Calculated properties

Zn4TeSSe2 in Pm, no. 6 by r²SCAN+rVV10 => calculated smallest direct gap 1.224 eV
Al3GaSb4 in P-43m, no. 215, -2% biaxial strain in the (001) plane by DFT-PBE => calculated smallest direct gap 0.626 eV
ZrCl4 (zirconium(IV) chloride) in P2/c, no. 13 by HSE06@PBE => calculated smallest direct gap 5.206 eV
In5P2As3 in R3m, no. 160 by DFT (r2SCAN) => calculated smallest direct gap 0.380 eV [measured: In5P2As3 (alloy, F-43m): band gap 0.79 eV (film, 77 K, photoluminescence)]